monoclinic MoO$_{2}$Cl$_{2}$ (space group Cc, monoclinic)
functional: r2SCAN+rVV10
average volume per atom: 20.8 A^3/atom

orthorhombic AgHgSI (space group Pmma, orthorhombic)
functional: optB88-vdW
remark: doubtful: it relaxed to a cell whose proportions differ from the given one's by over 8%
average volume per atom: 28.3 A^3/atom
experiment: volume = 29.06 Å³/atom (diffraction)